Simulation summary

* BaSiO2(OH)2 in Fdd2, no. 43: r2SCAN meta-GGA net spin moment 0.00 μB per atom
* SrFe12O19 in P6_3/mmc, no. 194: r²SCAN+U K0 183 GPa
* Rb2FeF6 in I4/mmm: DFT (PBE) net spin moment 0.44 μB per atom
* LaCoSi2 in Cmcm, no. 63: r2SCAN meta-GGA enthalpy of formation -0.68 eV atom⁻¹
* BaAg2(CN)4 in I4/mmm, no. 139, compare: mixture: LDA against the same mixture LDA decomposition energy (compound minus competing-phase mixture) 430 meV atom⁻¹
* Al2O3 in Cmc2_1, no. 36: r2SCAN meta-GGA net spin moment 0.00 μB per atom
* PbPdF4 in I4/mcm, no. 140: r²SCAN+rVV10 net spin moment 0.00 μB per atom
* CuMoCl4 in P-1, no. 2: r²SCAN+rVV10 calculated smallest valence-to-conduction band separation at the same k-point 1.73 eV
* KN3 in P4/mmm: r2SCAN meta-GGA density ρ 1.96 g/cm^3, atomization energy per atom 3.97 eV atom⁻¹ [observed: KN3 (I4/mcm): density = 2.04 g/cm³ (293 K)]
* Cs2LiScSb2 in P-4m2, no. 115: HSE06 hybrid DFT calculated smallest valence-to-conduction band separation at the same k-point 2.09 eV
* Zr3Ni8Ga5 in Pm-3m: DFT (PBE) net spin moment 0.00 μB per atom
* TmMgAg in P-62m, no. 189: DFT (PBE) K0 60 GPa
* V2OF5 in P1, no. 1: r²SCAN+rVV10 V/N 11.9 Å^3/atom
* TiO2(B): r2SCAN meta-GGA high-frequency dielectric constant ε∞ (r2SCAN) 5.49 [observed: TiO2 (rutile, P42/mnm): electronic permittivity = 7.37 (weighted mean over directions)]
* Ba2AuP in Cmcm, no. 63: r2SCAN meta-GGA V/N 30.8 Å^3/atom
* KAuBr4 in P2_1/c, no. 14: r2SCAN meta-GGA V/N 33.0 Å^3/atom
* Tb2O3 in P6322: HSE06 hybrid DFT (remark: 4f levels left out) calculated E_gap 4.19 eV [observed: Tb2O3 (Ia-3): band gap = 3.8 eV]
* Rb2Mn2Pd3Br12 in P2_1/m, no. 11: r²SCAN+U+rVV10 highest magnetic moment on any atom 4.52 Bohr magnetons, volume magnetization μ0M 0.00 T, energetic preference for ferromagnetism over the lowest-lying alternative ordering -10 meV per magnetic atom
* In4AsP3 in Amm2, no. 38: r²SCAN+rVV10 calculated E_gap 0.77 eV
* Ni2VSn in I4/mmm, no. 139, double counting: fixed, kelvin: 600: PBEsol+DMFT at 600 K with a fixed double counting magnetic-ion contribution to the states at the poorer edge of the DMFT gap (0 if there is no gap or a wide band sets it) 0.0 %
* CaBe4CN2 in R-3m: r2SCAN meta-GGA enthalpy of formation -0.84 eV atom⁻¹
* ScZr2Ni4Al2Si2 in Immm, no. 71: DFT (PBE) shear modulus of elasticity 71 GPa, modulus of elasticity 182 GPa
* Li3AgGe in P6_3/mmc, no. 194: r²SCAN+rVV10 density of states at the Fermi energy 0.213 per eV per atom
* TlMgBr3 in R-3: r²SCAN+rVV10 density ρ 4.92 g/cm^3, E_hull (compound itself excluded from the hull) 64 meV atom⁻¹, atomization energy per atom 3.08 eV atom⁻¹
* Gd2Pt in Pnma, no. 62: r2SCAN meta-GGA V/N 25.7 Å^3/atom [observed: volume = 25.52 Å³/atom (diffraction)]
* TiCrP in P-62m, no. 189: DFT (PBE) V/N 12.8 Å^3/atom [observed: volume = 12.96 Å³/atom (diffraction)]
* CsPbIBr2 in P4/mmm: r²SCAN+rVV10 net spin moment 0.00 μB per atom
* LaSn in I4/mmm: DFT (PBE) V/N 30.1 Å^3/atom
* Cs2CrI3Br in Pmn2_1, no. 31: r²SCAN+U (remark: the magnetic order is undecided) net spin moment 0.00 μB per atom
* CsTlBa2I6 in R3, no. 146: DFT (PBE) net spin moment 0.00 μB per atom
* Pb3O4 in Pbam, no. 55: r²SCAN+rVV10 density ρ 9.88 g/cm^3, E_hull (compound itself excluded from the hull) 20 meV atom⁻¹, atomization energy per atom 4.14 eV atom⁻¹ [observed: Pb3O4 (P42/mbc): density = 9.05 g/cm³ (powder); Pb3O4 (tetragonal, P42/mbc): cohesive energy = 3.3927 eV per atom (0 K)]
* Ba2CrRuO6 in Fm-3m, no. 225: r²SCANh band gap calculated with the r2SCANh hybrid functional 1.98 eV, offset of the lowest direct bandgap above the fundamental bandgap with the r2SCANh hybrid functional 0.04 eV